{"compound": "BaSrHfS4", "space_group": "Cmmm", "method": "M08-HX", "computed smallest direct gap [eV]": 3.949}
{"compound": "Br6 Ca1 Ge1", "space_group": "Fm-3m", "system": "constrained to the SrGeBr6 lattice", "method": "MS2", "computed smallest direct gap [eV]": 0.305}
{"compound": "Li6TaBiO8", "space_group": "Fmm2", "system": "-2% uniaxial strain along [010]", "method": "evGW0@r²SCAN", "computed smallest direct gap [eV]": 4.932}
{"compound": "Ca1 O6 Pb2 Zr1", "space_group": "P4mm", "method": "HSE", "computed smallest direct gap [eV]": 2.921}
{"compound": "Bi1 Ga1 O2 S1", "space_group": "P4mm", "method": "RS-DDH", "computed smallest direct gap [eV]": 3.464}
{"compound": "Al8 As5 P1 Sb2", "space_group": "R3m", "system": "(11-20) in-plane biaxial strain of +1%", "method": "WC", "computed smallest direct gap [eV]": 0.591}
{"compound": "Sr3Sb2P", "space_group": "P-62m", "system": "+1.2% shear strain between [1-100] and [11-20]", "method": "GAM", "remark": "doubtful: the gap is so narrow that the bands may be crossed or inverted", "computed smallest direct gap [eV]": 0.917}
{"compound": "Br2 Ca1 Cl1 K1", "space_group": "Cmcm", "method": "TASK", "computed smallest direct gap [eV]": 6.734}
{"compound": "Hf1 O4 Sr2", "space_group": "I4/mmm", "system": "external pressure of 15 GPa", "method": "GGA-PBEsol", "computed smallest direct gap [eV]": 3.750}
{"compound": "Cd1 F1 O2 Sb1", "space_group": "P2_1/m", "system": "uniaxial strain ∥ [010]: +2%", "method": "HSEsol", "computed smallest direct gap [eV]": 3.114}
{"compound": "ordered Sn0.5Si0.5O2", "space_group": "Cc", "system": "shear strain of +1.5% between the [001] and [010] directions", "method": "r²SCAN", "computed smallest direct gap [eV]": 3.872}
{"compound": "As4 Ga4 Hg1 Se1", "space_group": "R3m", "system": "uniaxial strain ∥ [1-100]: +1.2%", "method": "HSE", "computed smallest direct gap [eV]": 0.910, "E(ε) − E(0) [meV per atom]": 1.031, "σ (uniaxial, tension positive) [GPa]": 1.235}
{"compound": "La2 Nb2 O9 Si1", "space_group": "C2/m", "method": "evGW@r²SCAN", "computed smallest direct gap [eV]": 2.376}
{"compound": "Al2 Hf1 Mg1 O6", "space_group": "R3", "method": "HSE", "computed smallest direct gap [eV]": 7.079}
{"compound": "Be2 Cd1 Sn1 Te4", "space_group": "C2", "method": "LDA (VWN)", "computed smallest direct gap [eV]": 0.917}
{"compound": "C8H4N2", "space_group": "P2_1/c", "method": "TASK", "computed smallest direct gap [eV]": 4.005}
{"compound": "Al3 O7 Sb1", "space_group": "R3m", "method": "GGA-PBEsol", "computed smallest direct gap [eV]": 2.051}
{"compound": "Ag3GeF7", "space_group": "R3m", "system": "+3% uniaxial strain along [11-20], other dimensions held", "method": "evGW@r²SCAN", "computed smallest direct gap [eV]": 4.449}
{"compound": "F1 K3 S1", "space_group": "Pm-3m", "method": "TM", "computed smallest direct gap [eV]": 2.616}
{"compound": "C9H8ClNO3", "space_group": "P-1", "method": "HSE06+D3", "computed smallest direct gap [eV]": 4.413}
{"compound": "Hf2 S2 Se1 Te1", "space_group": "Cm", "system": "external pressure of 1 GPa", "method": "OFR2", "remark": "doubtful: the gap is so narrow that the bands may be crossed or inverted", "computed smallest direct gap [eV]": 0.301}
{"compound": "GeO2", "space_group": "Pbca", "method": "TPSS", "computed smallest direct gap [eV]": 2.297, "experiment": "GeO2 (rutile, P42/mnm): band gap = 4.6 eV (single crystal, spectroscopic ellipsometry)"}
{"compound": "CsMg3ZnPAs2", "space_group": "Pmm2", "system": "-0.5% biaxial strain in the (010) plane", "method": "vdW-DF3-opt2", "computed smallest direct gap [eV]": 0.976}
{"compound": "Cu2SiSe3", "space_group": "Cc", "system": "+0.75% biaxial strain in the (010) plane", "method": "B3LYP", "computed smallest direct gap [eV]": 1.670}
{"compound": "cadmium dibromide", "system": "two-dimensional crystal, constrained to the CdCl2 lattice", "method": "DFT-LDA", "computed smallest direct gap [eV]": 3.311}
{"compound": "Al1 Ga1 N3 Sc1", "space_group": "P3m1", "system": "shear strain of +1.8% between the [0001] and [11-20] directions", "method": "GW (G0W0 from PBE)", "computed smallest direct gap [eV]": 3.236}
{"compound": "cesium tribromocuprate(II)", "space_group": "I4/mmm", "system": "uniaxial strain ∥ [001]: +0.8%", "method": "HSE", "computed smallest direct gap [eV]": 0.741, "E(ε) − E(0) [meV per atom]": 0.154, "σ (uniaxial, tension positive) [GPa]": 0.125}
{"compound": "CClN", "space_group": "I4mm", "system": "at 1.5 GPa", "method": "HSE06+D3", "computed smallest direct gap [eV]": 6.628, "second-order elastic constant C11 [GPa]": 12.36, "second-order elastic constant C12 [GPa]": 16.91, "second-order elastic constant C13 [GPa]": 4.65, "second-order elastic constant C33 [GPa]": 74.04, "second-order elastic constant C44 [GPa]": -2.06}
{"compound": "Cd2 Pb1 S1 Te2", "space_group": "Imm2", "system": "(001) in-plane biaxial strain of +1.5%", "method": "HSE", "computed smallest direct gap [eV]": 1.881, "E(ε) − E(0) [meV per atom]": 1.316, "mean in-plane normal stress in the tension-positive convention [GPa]": 0.447}
{"compound": "Li4SnSiS6", "space_group": "Cm", "method": "r²SCAN", "computed smallest direct gap [eV]": 1.911}
{"compound": "Be1 Ga1 Ir1 Ti1", "space_group": "F-43m", "method": "HSE", "computed smallest direct gap [eV]": 1.338, "direction-averaged hole mass mh (harmonic mean) [m₀]": 0.467}
{"compound": "Ge1 O8 Si2 Zr1", "space_group": "I-42m", "method": "HSE06@PBE", "computed smallest direct gap [eV]": 5.583}